Fe₃Co₃Si₂ (R3m, No. 160), -4.5% biaxial strain in the (0001) plane by WC -> net moment 1.25 μB/atom; vs experimental value: unstrained Fe1.5Co1.5Si (alloy, Fm-3m): saturation moment per atom 1.405 μB (1.8 K, SQUID magnetometry)
AuI, sheet by PBE0@PBE -> ionization energy 5.98 eV
LaPb₂NbO₆ (Amm2, No. 38) by MACE-MPA-0+D3(BJ) (machine-learned potential) (remark: without LO-TO splitting) -> top optical phonon 782 cm-1
TaNb3Se8 (P2/m) by SevenNet-0 (machine-learned potential) -> shear modulus (Hill average) 35.50 GPa, Young's modulus (Hill average) 84.55 GPa, Poisson's ratio (Hill average) 0.191, longitudinal speed of sound in a polycrystal 3.803 km/s, transverse speed of sound in a polycrystal 2.351 km/s, elastic Debye temperature 269.5 K
MoGeO₄ (Cmmm, No. 65) by SevenNet-0 (machine-learned potential) (remark: doubtful: it relaxed to a cell whose proportions differ from the given one's by over 8%; without LO-TO splitting) -> top optical phonon 726 cm-1
ZrGe (Fm-3m) by DFT (LDA) -> elastic constant C44 25.70 GPa
vanadium disulfide, free-standing 2D crystal, +3% uniaxial strain in its plane, at right angles to a shortest lattice vector by revPBE -> lowest optical phonon at the zone centre (negative if imaginary) 167.6 cm⁻¹
Hf₂ZrSSe₅ (P3m1, No. 156) by PET-OMat-S+D3(BJ) (machine-learned potential) (remark: without LO-TO splitting) -> top optical phonon 320 cm-1
rock-salt niobium(IV) carbide by DFT (PBEsol) -> volume 11.2 Å³/atom; vs experimental value: volume 11.16 Å³/atom (diffraction)
barium cuprate (Pmma, No. 51) by hybrid DFT (HSE06) -> calculated band gap 0.00 eV
ZnCdSe2 (P3m1), +3.6% biaxial strain in the (0001) plane by LDA+U -> volume 25.1 Å³/atom
In₂Al₃As₅ (C2, No. 5) by DFT (PBEsol) -> volume 24.8 Å³/atom
MnFe2Co (C2/m), -3.6% uniaxial strain along [100], other dimensions held by SevenNet-0 (machine-learned potential) (remark: doubtful: it relaxed to a cell whose proportions differ from the given one's by over 8%) -> energy relative to the unstrained cell 15.30 meV/atom, uniaxial stress, positive in tension -12.65 GPa
zirconium molybdate (C2/c, No. 15), -1% uniaxial strain along [100] by DFT (PBE) -> lattice constant a 11.38 Å, lattice constant b 8.153 Å, lattice constant c 7.572 Å, density 4.591 g/cm³, mean distance to the nearest neighbour 1.841 Å, shortest distance from Zr to its first shell of neighbours 2.130 Å; vs experimental value: ZrMo2O8 (C2/c): a = 11.424, b = 7.93, c = 7.461 Å (single crystal, 293 K, single-crystal X-ray diffraction, on the paper's own axes); unstrained ZrMo2O8 (monoclinic, C2/c): density 4.771 g/cm³ (powder, X-ray density, X-ray diffraction)
LuMo6S8 (R-3) by DFT (LDA) -> volume 16.9 Å³/atom
PaIr₃ (Pm-3m, No. 221), -2.4% biaxial strain in the (001) plane by DFT (PBEsol) -> lowest optical phonon at the zone centre (negative if imaginary) 129.0 cm⁻¹